First-principles data

Calculations on Ti4NbN5 (Immm) with GGA-PBE yield a DOS within ~0.2 eV of EF of 0.430 states/eV per atom.

With PET-OMat-S (machine-learned potential), we obtain for orthorhombic Li₂FeO₃ (Cmc2₁, No. 36) (biaxial ε∥ = -2%, (100) plane) (remark: doubtful) a mean atomic volume of 11 A^3/atom.

With GGA-PBE, we obtain for hexagonal ordered Ba₀.₅Sr₀.₅Pt₅ (P6/mmm, No. 191) a DOS within ~0.4 eV of EF of 0.743 states/eV per atom.

Calculations on CoNiGeSi (P21) with r²SCAN (remark: doubtful: it includes the strain energy of another functional's geometry) yield a formation energy of -0.2 eV atom⁻¹.

With HSE, we obtain for orthorhombic Nd₂MnO₄ (Fmmm, No. 69) (lattice parameters set to Nd₂CoO₄ values) a calculated electronic band gap of 0.0 eV.

Calculations on hexagonal Zr₂Fe₃Ga (P6₃/mmc, No. 194) (biaxial ε∥ = +2.4%, (101̄0) plane) with GGA-PBEsol yield a unit-cell parameter c of 8.248 Å, a volumetric mass density of 7.899 g/cc, an average distance from each atom to its closest neighbor of 2.566 Å, a shortest Fe–neighbor distance in the first coordination shell of 2.378 Å, a longest Fe–X distance (X = first-shell neighbor) of 2.965 Å and an out-of-plane strain normal to (101̄0) of -1.563 %.

Calculations on tetragonal HfO₂ (biaxial ε∥ = +1.6%, (001) plane) with GGA-PBEsol yield a ⟨ε∞⟩ of 5.151. In the lab, unstrained HfO2 (phase not stated) shows an electronic permittivity of 4 (refractive index squared).

Calculations on a two-dimensional structure of BiSb₃Se₂Te₄ (uniaxially strained in-plane by +1.6%, normal to a shortest lattice vector) with HSE yield a calculated electronic band gap of 0.9 eV.

With PBE+U, we obtain for cubic Ba₂GaVO₆ (Fm3̄m, No. 225) a maximum local spin moment of 0.000 Bohr magnetons.

Calculations on orthorhombic InOBr (Pmmn, No. 59) (+4.5% strain along [010], no Poisson relaxation) with HSE06@PBE yield a calculated direct gap Eg,dir of 3.034 eV.

With GGA-PBEsol, we obtain for zinc-blende InP (F-43m) (+0.8% uniaxial strain along [001]) a volumetric mass density of 4.750 g/cc, an average distance from each atom to its closest neighbor of 2.549 Å, a shortest P–neighbor distance in the first coordination shell of 2.549 Å, a longest P–X distance (X = first-shell neighbor) of 2.549 Å and an average strain perpendicular to the loading direction of -0.283 %. In experiments on unstrained InP (cubic, F-43m), the density is 4.81 g/cm³ (300 K).

With PBE+SOC, we obtain for rocksalt HfN (Fm3̄m, No. 225) a DOS within ~0.2 eV of EF of 0.298 states/eV per atom and an average electron speed at the Fermi level of 10.81 10⁵ m/s.

Calculations on orthorhombic ordered VW₀.₅Mo₀.₅S₄ (Pmm2, No. 25) (biaxial ε∥ = +0.8%, (010) plane) with PBE+D3(BJ) yield an a-axis lattice constant of 3.170 Å, a unit-cell parameter b of 11.75 Å, a unit-cell parameter c of 5.502 Å, a volumetric mass density of 5.171 g/cc, an average distance from each atom to its closest neighbor of 2.359 Å and a shortest V–neighbor distance in the first coordination shell of 2.344 Å.

Calculations on tetragonal WGeSi (I4mm, No. 107) (under biaxial strain of +2.25% in the (100) plane, other dimensions fixed) with PBE+SOC yield a DOS within ~0.2 eV of EF of 0.212 states/eV per atom and an average electron speed at the Fermi level of 4.401 10⁵ m/s.

With r²SCAN, we obtain for α-Sc (under 1.5 GPa pressure) a mean atomic volume of 24 A^3/atom. Experiment gives Sc (P63/mmc) at ambient pressure a volume of 24.81 Å³/atom (diffraction).

With r²SCAN, we obtain for rhombohedral Sr₃AgVO₆ (R3̄c, No. 167) a maximum local spin moment of 0.000 Bohr magnetons.